## Sr2Fe2BiSbN (Cm), on the lattice of Sr2Fe2BiAsN
r2SCAN meta-GGA results
net magnetic moment: 0.03 μB per atom

## Nb₃Cu (Cmmm, orthorhombic)
SevenNet-0 (machine-learned potential) results
lowest optical phonon at the zone centre (negative if imaginary): 58.98 cm⁻¹

## Ni₆Cu₅Al (Immm, orthorhombic), +1% uniaxial strain along [010]
EAM (force field) results
volume: 11.6 Å³ per atom

## Cd₅Zn₂Se₂Te₅ (R3m, rhombohedral)
DFT (PBEsol) results
volume: 30.7 Å³ per atom

## C4H20Cl6Ir2O6 (P-1)
HSE06+D3 results
calculated band gap: 3.73 eV

## In₃GaSe₃S (Cm, monoclinic), -1% biaxial strain in the (100) plane
r²SCAN+D3(BJ) results
mean electron effective mass: 0.15 electron masses

## Ge₂H₆O₂S (Cmcm, orthorhombic), -2.25% uniaxial strain along [010]
MS0 results
remark: doubtful
hole mass (harmonic mean over directions): 1.629 m_e

## KCu₄S₃ (P4/mmm, tetragonal), -2% biaxial strain in the (001) plane
HSE03 results
calculated band gap: 0.00 eV
measured: unstrained KCu4S3 (P4/mmm): band gap = 0 eV (metallic, no gap)